{"formula": "AuNdO2", "sg": "R-3m", "xc": "SevenNet-0 (machine-learned potential)", "volume [Å³/atom]": 15.5}
{"formula": "Mo3NbTi2", "sg": "R-3m", "xc": "r2SCAN", "volume [Å³/atom]": 17.2}
{"formula": "OTi6", "sg": "P-31m", "case": "(11-20) plane strained biaxially by -1.2%", "xc": "GFN1-xTB (tight binding)", "volume [Å³/atom]": 15.6, "lab value": "unstrained OTi6 (P-31m): volume = 15.43 Å³/atom (diffraction)"}
{"formula": "HfZrO4", "sg": "I41/a", "case": "+1% biaxial strain in the (001) plane", "xc": "MACE-MPA-0 (machine-learned potential)", "volume [Å³/atom]": 11.7}
{"formula": "Cu3SbSe4", "sg": "I-42m", "xc": "r2SCAN", "volume [Å³/atom]": 22.6, "lab value": "volume = 22.59 Å³/atom (diffraction)"}
{"formula": "CoVO4", "sg": "Cmmm", "xc": "r2SCAN", "volume [Å³/atom]": 9.1}
{"formula": "thortveitite (Sc2Si2O7)", "sg": "C2/m", "case": "at 5 GPa", "xc": "r2SCAN", "volume [Å³/atom]": 11.2, "lab value": "Sc2Si2O7 (C2/m) at ambient pressure: volume = 11.47 Å³/atom (diffraction)"}
{"formula": "Ge2H7NS", "sg": "Cc", "xc": "r2SCAN+rVV10", "volume [Å³/atom]": 12.6}